Computed values

formula  symmetry  system  method  remark  result  experimental value
TiVGe2  Pmm2  -  SevenNet-0 (machine-learned potential)  doubtful: it relaxed to a cell whose proportions differ from the given one's by over 8%  volume 15.8 Å^3/atom  -
cubic Na3CoO3  I-43m  uniaxial [001] strain of -2.25%  GGA-PBE  doubtful  m_h* (harmonic average over directions) 2.428 m₀  -
ZrHf2S4Se2  P3m1  -  PBE0  -  theoretical E_g 1.80 eV  -
cubic NaAg2  Fd-3m  at 2.5 GPa  GGA-PBE  -  VRH Poisson's ratio 0.303; isotropic aggregate V_P 3.866 km/s; isotropic aggregate V_S 2.055 km/s; Debye temperature Θ_D from the average sound velocity 249.8 K  NaAg2 (Fd-3m) at ambient pressure: Debye temperature 233 K (polycrystal, calorimetric, low-temperature heat capacity)
cubic gold  Fm-3m  at 4 GPa  GGA-PBE  -  volume 17.4 Å^3/atom  Au (Fm-3m) at ambient pressure: volume 16.88 Å³/atom (293 K, diffraction)
zinc-blende Si0.5Ge0.5  F-43m  at 4 GPa  GGA-PBE  -  volume 21.0 Å^3/atom  -
hexagonal ordered W0.5Mo0.5S2  P-6m2  under biaxial strain of +1% in the (0001) plane  DFT-LDA  -  m_h* (harmonic average over directions) 0.631 m₀  -
tetragonal ordered CdS0.8Se0.2  I4/mmm  -  PET-OMat-S (machine-learned potential)  -  G_H 32.88 GPa; modulus of elasticity (Hill average) 85.05 GPa; C11 111.3 GPa; C12 48.10 GPa; C13 45.50 GPa; C33 116.4 GPa  -
Ca2SiCO6  R32  -  GGA-PBE  -  conduction-band effective mass 0.72 m₀  -
orthorhombic CoMn3B2  Fmm2  -  optB86b-vdW  -  electronic DOS in a window of about ±0.2 eV centered on the Fermi energy 1.148 states/eV per atom; spin polarization P close to the Fermi level 50.78 %; largest single-site spin moment (m_max) 1.199 Bohr magnetons  -
berndtite (tin disulfide)  P-3m1  under biaxial strain of -1.6% in the (0001) plane  PBE+D3  -  volume 22.8 Å^3/atom  -
orthorhombic HfGeTi2Se8  Pmm2  -  optB86b-vdW  -  electronic DOS in a window of about ±0.4 eV centered on the Fermi energy 0.323 states/eV per atom  -
MgCdZn2O4  Cm  -  GGA-PBEsol  -  mass density 5.337 g cm⁻³; average nearest-neighbor distance 1.999 Å; unit cell dimension a 12.21 Å; b-axis lattice constant 3.319 Å; c-axis lattice parameter 5.769 Å; β (conventional cell) 118.1 deg  -
Li4AgInGe2  R-3m  -  GGA-PBEsol  -  volume 15.6 Å^3/atom  -
hexagonal GaSc5N6  P-6m2  [0001] axis strained by +3%, remaining dimensions unchanged  GGA-PBEsol  -  theoretical minimum direct band gap 1.234 eV  -
tetragonal TaWCo6  P4/mmm  uniaxial [110] strain of -1.2%  PET-OMat-S (machine-learned potential)  -  volume 11.7 Å^3/atom  -
lead iodide  -  2D slab  r²SCAN  -  VBM depth below vacuum 6.69 eV  -
tetragonal Hf2CN  P4/mmm  -  GGA-PBEsol  without LO-TO splitting  highest Γ-point phonon frequency 558 1/cm  -
Fe2BiAsO6  R3  +2% biaxial strain in the (0001) plane  GGA-PBEsol  -  volume 12.0 Å^3/atom  -
trigonal ScIn3O6  P-3m1  [11-20] axis strained by +1.6%, remaining dimensions unchanged  GGA-PBE  -  average nearest-neighbor distance 2.150 Å; minimum first-shell distance around O 2.063 Å; distance from O to its farthest first-shell neighbor 2.300 Å  -
platinum dioxide  -  2D slab, +1.6% in-plane biaxial strain  HSE06@PBE  -  electron affinity 4.94 eV  -
orthorhombic Sc2InAlN4  Cmmm  -  GGA-PBE  -  bulk modulus K 193 GPa  -
cubic ZrMnCoAl  F-43m  -  rSCAN  doubtful  volume 15.2 Å^3/atom  -
rock-salt scandium monosulfide  Fm-3m  under biaxial strain of +1% in the (001) plane  GGA-PBEsol  -  electronic DOS in a window of about ±0.2 eV centered on the Fermi energy 0.520 states/eV per atom; mean Fermi speed 7.328 10⁵ m/s; E_strained − E_unstrained 2.726 meV per atom; avg. in-plane stress (+ = tension) 2.678 GPa  -